Calculated properties

With GW (G0W0 from PBEsol), we obtain for wurtzite GaP (ε_biax = +2% in the (10-10) plane) a calculated electronic band gap of 1.81 eV. As measured, GaP (P63mc) has a band gap of 2.19 eV (nanostructure, film, 10 K, photoluminescence excitation). Calculations on Ta2Si3C4Ge (space group P3m1) with rSCAN yield a calculated electronic band gap of 0.00 eV. Calculations on Li6O2ClBr (space group P4/mmm) (+1.2% uniaxial strain along [001]) with HSE06@PBE yield a calculated electronic band gap of 6.09 eV. Calculations on orthorhombic O6 Pb2 Sn1 Ti1 (space group Amm2) (+4.5% [001]/[010] shear strain) with PBEsol+U yield a calculated electronic band gap of 2.03 eV. Calculations on elpasolite Cs2LiLaCl6 with GGA-PBEsol yield a calculated electronic band gap of 4.69 eV. Calculations on TaSbO5 (space group I4mm) with HSE06@PBE yield a calculated electronic band gap of 3.86 eV. Calculations on spinel Sn3N4 (under 6 GPa pressure) with HSE06@PBE yield a calculated electronic band gap of 1.86 eV. In experiments on Sn3N4 (γ, spinel, Fd-3m) at ambient pressure, the band gap is 1.55 eV. With LDA, we obtain for monoclinic Hf1 S4 Zr1 (space group P2/m) a calculated electronic band gap of 0.61 eV. Calculations on rhombohedral Al2 P1 Sb1 (space group R3m) with WC yield a calculated electronic band gap of 0.33 eV. Calculations on tetragonal Cu4 Se3 Tl1 (space group P4/mmm) with revPBE yield a calculated electronic band gap of 0.00 eV. With GGA-PBEsol, we obtain for trigonal Mg6 S5 Se1 (space group P3m1) (ε_biax = -2% in the (10-10) plane) a calculated electronic band gap of 2.65 eV. Calculations on cubic Ru1 Te1 Ti1 (space group F-43m) with rSCAN yield a calculated electronic band gap of 1.00 eV. Calculations on trigonal Ga1 N3 Sc2 (space group P-3m1) with B3LYP yield a calculated electronic band gap of 2.37 eV. Calculations on orthorhombic Al3 B5 N8 (space group Pmm2) with LDA yield a calculated electronic band gap of 2.65 eV. With HSE06@PBE, we obtain for cubic Ge1 N8 Si5 (space group F-43m) a calculated electronic band gap of 4.84 eV. Calculations on TaZr2C2N (space group P3m1) (on the lattice of HfZr2C2N) with LDA yield a calculated electronic band gap of 0.00 eV. Calculations on WMoS2Se2 (space group Pm) with rev-vdW-DF2 yield a calculated electronic band gap of 0.70 eV. In the lab, WMoS2Se2 (alloy, P63/mmc) shows an optical gap of 1.74 eV (nanostructure, UV-Vis absorbance). With HSE, we obtain for monoclinic Al1 As1 In1 N3 (space group P21) a calculated electronic band gap of 2.13 eV. With HSE06@PBE, we obtain for monoclinic In2 S3 (space group Cc) a calculated electronic band gap of 2.52 eV. When In2 S3 (β, I41/amd) is measured, the band gap is 2.0 eV (direct). Calculations on wurtzite AlP (space group P63mc) with GW (G0W0 from PBE) yield a calculated electronic band gap of 2.77 eV. When AlP (zincblende, F-43m) is measured, the band gap is 2.42 eV (300 K, indirect). Calculations on cubic Ge1 Mg4 O8 Si1 (space group F-43m) (at the lattice parameters of Mg4PbSiO8) with PBE0 yield a calculated electronic band gap of 5.68 eV. Calculations on monoclinic Nb3 Se6 Ta1 (space group Pm) ((001) plane strained biaxially by +2%, remaining dimensions unchanged) with GFN1-xTB (tight binding) yield a calculated electronic band gap of 0.00 eV. Calculations on Cs2Pt3S2Se2 (space group Fmm2) (+1.5% uniaxial strain along [100]) with GGA-PBEsol yield a calculated electronic band gap of 1.35 eV. With GGA-PBEsol, we obtain for D019 Fe3Sn (space group P63/mmc) (+1% biaxial strain in the (0001) plane) a calculated electronic band gap of 0.00 eV. With GGA-PBE, we obtain for tetragonal Ca2 Cr1 O6 Ti1 (space group P4/mmm) (under 12 GPa pressure) a calculated electronic band gap of 0.00 eV. Calculations on rhombohedral Co3 Pb2 S2 (space group R-3m) with optB88-vdW yield a calculated electronic band gap of 0.00 eV. Calculations on an ultrathin sheet of Se2 Zr1 with HSE yield a calculated electronic band gap of 1.06 eV. Calculations on GeSiO4 (space group C2) (at 3 GPa) with r²SCAN yield a calculated electronic band gap of 5.04 eV. With HSE06@PBE, we obtain for trigonal Se1 Te1 Zn2 (space group P3m1) a calculated electronic band gap of 1.22 eV. Experiment gives ZnSe0.5Te0.5 (alloy, F-43m) a band gap of 2.12 eV. Calculations on orthorhombic Hf1 O8 Si1 Sn2 (space group Pmmm) ((001) plane strained biaxially by +2%, remaining dimensions unchanged) with rSCAN yield a calculated electronic band gap of 1.91 eV. Calculations on PbSrTi2O6 (space group Fm-3m) (-2% uniaxial strain along [001]) with r²SCAN yield a calculated electronic band gap of 2.26 eV. Experimentally, Pb0.5Sr0.5TiO3 (alloy) has an optical gap of 3.55 eV (film). With revPBE, we obtain for monoclinic Cs1 Ga6 Rb1 (space group Cm) (+5.4% [010]/[100] shear strain) (remark: doubtful: the k-points may have missed a band edge, or a crossing of bands) a calculated electronic band gap of 0.28 eV.